Calculated properties

formula & space group & case & functional & volume [Å³ per atom] & lab value \\
\hline
InTaO4 & C2/m & - & PET-OMAD-S (machine-learned potential) & 14 & InTaO4 (P2/c): volume 11.98 Å³/atom (diffraction) \\
defect chalcopyrite Ga2MnS4 & - & biaxially strained by -3% in the (001) plane & r2SCAN meta-GGA & 21 & unstrained Ga2MnS4 (C2/c): volume 20.77 Å³/atom (diffraction) \\
AlGa3N3Sb & No. 160 & - & r2SCAN meta-GGA & 15 & - \\
Zn5Ga & No. 187 & - & SevenNet-l3i5 (machine-learned potential) & 16 & - \\
V2NbZrGe2 & No. 99 & - & DFT-LDA & 15 & - \\
In4HgSb4Se & No. 160 & - & HISS & 33 & - \\
GeSiC2 & P-6m2 & at 1.5 GPa & r2SCAN+D3(BJ) & 14 & - \\
TiAg2CdS4 & No. 82 & - & DFT (PBEsol) & 22 & - \\
CdZn3O4 & P-4m2 & - & HSE06 hybrid DFT & 13 & - \\
Pt3NiLa4Si4 & No. 5 & 1 GPa & r2SCAN+rVV10+SOC & 21 & - \\
hexagonal-diamond Ge & No. 194 & biaxially strained by +2.4% in the (0001) plane & Tersoff (force field) & 24 & unstrained Ge (Fd-3m): volume 22.64 Å³/atom (298 K, diffraction) \\
Zr2In2Ag2Te3Se3 & No. 6 & - & r2SCAN meta-GGA & 28 & - \\
Zn2GeSiN4 & I-4 & -2% biaxial strain in the (001) plane & r2SCAN meta-GGA & 11 & - \\
Al4NP3 & No. 38 & - & r2SCAN meta-GGA & 18 & - \\
InRh4TiMg2 & No. 123 & - & LAK & 16 & - \\
Ge9Si & No. 82 & - & GAM & 24 & - \\
PtSSe & No. 156 & - & optB88-vdW & 20 & - \\
MgTe & No. 216 & - & DFT-LDA & 32 & MgTe (P63mc): volume 33.00 Å³/atom (diffraction) \\
Au4Pd6LaSr & No. 71 & - & MACE-MPA-0 (machine-learned potential) & 20 & - \\
Al4InSbAs4 & No. 160 & biaxially strained by +1% in the (11-20) plane & PET-OMAD-S (machine-learned potential) & 25 & - \\
Sn3Pb3S2Se4 & No. 164 & under uniaxial strain of +0.75% in the [1-100] direction & HISS+SOC & 27 & - \\
cubic BAs & - & under uniaxial strain of -0.8% in the [110] direction & r2SCAN meta-GGA & 14 & unstrained BAs (F-43m): volume 13.63 Å³/atom (diffraction) \\
SnCa3S4 & No. 123 & - & r2SCAN meta-GGA & 24 & - \\
L12 Co3Ti & No. 221 & biaxially strained by +1.2% in the (110) plane & PET-OMat-S (machine-learned potential) & 12 & unstrained Co3Ti (Pm-3m): volume 11.80 Å³/atom (diffraction) \\